r2SCAN+rVV10 run on trigonal Ta2MoS2Se4 [P3m1] finished: density of states within about 0.2 eV of the Fermi level = 0.512 states/eV per atom
HSE12s run on monoclinic Hf2Ti4NiSb [Pm], +0.8% (100) biaxial strain finished: density of states within about 0.2 eV of the Fermi level = 0.730 states/eV per atom, energy relative to the unstrained cell = 1.679 meV/atom, mean in-plane stress, positive in tension = 1.829 GPa
r2SCAN run on hexagonal Co2Ge finished: density of states within about 0.2 eV of the Fermi level = 0.896 states/eV per atom
AM05 run on trigonal In3BN2P2 [P3m1], external pressure of 1.5 GPa finished: density of states within about 0.2 eV of the Fermi level = 0.100 states/eV per atom
r2SCAN run on B2 Mo0.5W0.5 finished: density of states within about 0.2 eV of the Fermi level = 0.468 states/eV per atom, mean Fermi velocity = 6.597 10⁵ m/s
WC run on tetragonal Sr2NbO4 [I4/mmm] finished: density of states within about 0.2 eV of the Fermi level = 0.415 states/eV per atom
PBEsol run on orthorhombic BaCu3O4 [Cmmm] finished: density of states within about 0.2 eV of the Fermi level = 0.338 states/eV per atom, spin polarisation near the Fermi level = 1.70 %
r2SCAN run on tetragonal Cd2PbSiAs4 [I-42m] finished: density of states within about 0.2 eV of the Fermi level = 0.180 states/eV per atom
r2SCAN run on Au2Al2C3 [R3m], at 4.5 GPa finished: density of states within about 0.2 eV of the Fermi level = 0.373 states/eV per atom
vdW-DF-cx run on orthorhombic NiSi [Pmmn] finished: density of states within about 0.2 eV of the Fermi level = 0.276 states/eV per atom, mean Fermi velocity = 5.869 10⁵ m/s
HSE06 run on rhombohedral In4NAs2Sb [R3m], uniaxial strain ∥ [0001]: -3%, transverse dimensions constant finished: density of states within about 0.2 eV of the Fermi level = 0.087 states/eV per atom
r2SCAN run on MoMnFeZn [F-43m] (remark: doubtful) finished: density of states within about 0.2 eV of the Fermi level = 0.454 states/eV per atom, mean Fermi velocity = 2.522 10⁵ m/s, spin polarisation near the Fermi level = -29.52 %, shear modulus (Hill average) = 56.12 GPa, Young's modulus (Hill average) = 149.2 GPa, elastic constant C11 = 167.6 GPa
PBEsol run on trigonal Fe6O [P-31m] finished: density of states within about 0.2 eV of the Fermi level = 1.143 states/eV per atom, spin polarisation near the Fermi level = -16.25 %, largest spin moment on one atom = 2.294 μB
PBEsol run on tetragonal UIr2Ge2 [I4/mmm], +3% biaxial strain parallel to (001), zero out-of-plane strain (remark: not the ground state) finished: density of states within about 0.2 eV of the Fermi level = 1.971 states/eV per atom, spin polarisation near the Fermi level = 75.30 %, largest spin moment on one atom = 2.158 μB, energy relative to the unstrained cell = 36.31 meV/atom, mean in-plane stress, positive in tension = 10.43 GPa
PBEsol run on orthorhombic Mn2Co3PtNi2 [Pmm2] finished: density of states within about 0.2 eV of the Fermi level = 1.436 states/eV per atom, spin polarisation near the Fermi level = 47.83 %, shear modulus (Hill average) = 124.4 GPa, Young's modulus (Hill average) = 317.5 GPa, largest spin moment on one atom = 2.602 μB, Poisson's ratio (Hill average) = 0.276
r2SCAN run on monoclinic Y2Sn3Si2 [C2/m] finished: density of states within about 0.2 eV of the Fermi level = 0.432 states/eV per atom, shear modulus (Hill average) = 22.00 GPa, Young's modulus (Hill average) = 59.06 GPa, Poisson's ratio (Hill average) = 0.342, longitudinal speed of sound in a polycrystal = 3.921 km/s, transverse speed of sound in a polycrystal = 1.921 km/s
rSCAN run on hcp Cd, external pressure of 4.5 GPa finished: density of states within about 0.2 eV of the Fermi level = 0.234 states/eV per atom
r2SCAN run on In4GaN4Bi [R3m] finished: density of states within about 0.2 eV of the Fermi level = 0.114 states/eV per atom
PBEsol run on orthorhombic Fe2CoNi5 [Pmmm], uniaxial [001] strain of -2.4% finished: density of states within about 0.2 eV of the Fermi level = 0.662 states/eV per atom, spin polarisation near the Fermi level = -54.09 %, largest spin moment on one atom = 2.743 μB, energy relative to the unstrained cell = 3.315 meV/atom, uniaxial stress, positive in tension = -4.048 GPa
LDA run on cubic RhCu7 [Fm-3m], -2% (001) biaxial strain finished: density of states within about 0.2 eV of the Fermi level = 0.431 states/eV per atom, energy relative to the unstrained cell = 5.292 meV/atom, mean in-plane stress, positive in tension = -4.091 GPa
HSEsol run on rhombohedral Ru2CoNi2Al3 [R3m], uniaxial [1-100] strain of +1% (remark: doubtful: the cells may be in different spin or electronic states, so their differences needn't come from the stated change) finished: density of states within about 0.2 eV of the Fermi level = 0.242 states/eV per atom, spin polarisation near the Fermi level = -19.89 %, largest spin moment on one atom = 2.344 μB
v2-sregTM run on hexagonal WCu5 [P-62m] finished: density of states within about 0.2 eV of the Fermi level = 0.399 states/eV per atom
MS1 run on Y2CuAl [P4/mmm] finished: density of states within about 0.2 eV of the Fermi level = 0.666 states/eV per atom, mean Fermi velocity = 3.642 10⁵ m/s
LDA run on tetragonal Co4PtAl5 [P4/mmm] finished: density of states within about 0.2 eV of the Fermi level = 0.362 states/eV per atom
HSE12s run on orthorhombic TiRu2Al5 [Pmmm] finished: density of states within about 0.2 eV of the Fermi level = 0.235 states/eV per atom
HSE06 run on TiCu5As [P4/mmm] finished: density of states within about 0.2 eV of the Fermi level = 0.443 states/eV per atom
r2SCAN+rVV10 run on hexagonal GeTe2 [P6_3mc] finished: density of states within about 0.2 eV of the Fermi level = 0.529 states/eV per atom
r2SCAN run on hexagonal VPd3 [P6_3/mmc] finished: density of states within about 0.2 eV of the Fermi level = 0.682 states/eV per atom, spin polarisation near the Fermi level = 61.91 %, shear modulus (Hill average) = 62.15 GPa, Young's modulus (Hill average) = 166.8 GPa, elastic constant C11 = 267.3 GPa, elastic constant C12 = 125.6 GPa [experimental value: VPd3 (I4/mmm): shear modulus 75.5 GPa (ultrasonic sound velocities at 10 MHz)]
PBEsol run on monoclinic WTaMoCo5 [Cm], in the WTaMoRu5 lattice finished: density of states within about 0.2 eV of the Fermi level = 1.223 states/eV per atom, spin polarisation near the Fermi level = 6.96 %, largest spin moment on one atom = 0.460 μB
r2SCAN run on orthorhombic VRh [Cmmm] finished: density of states within about 0.2 eV of the Fermi level = 0.599 states/eV per atom, mean Fermi velocity = 3.099 10⁵ m/s
r2SCAN run on tetragonal ThFe2Si2 [I4/mmm], uniaxial [100] strain of -2.4% finished: density of states within about 0.2 eV of the Fermi level = 0.608 states/eV per atom, energy relative to the unstrained cell = 6.134 meV/atom, uniaxial stress, positive in tension = -5.234 GPa
AM05 run on orthorhombic Ti3SiB [Cmcm], external pressure of 6 GPa finished: density of states within about 0.2 eV of the Fermi level = 0.713 states/eV per atom